Simulation summary

We ran rigid-ion Morse (force field) on MgSiO3 post-perovskite (Cmcm) and found that its average volume per atom is 9 Å^3/atom. In experiments on MgSiO3 (Pbca), the volume is 10.42 Å³/atom (diffraction).

We ran hybrid DFT (HSE06) on TaNbCo₃Ni (R3m) and found that its ΔEf is 0.2 eV atom⁻¹.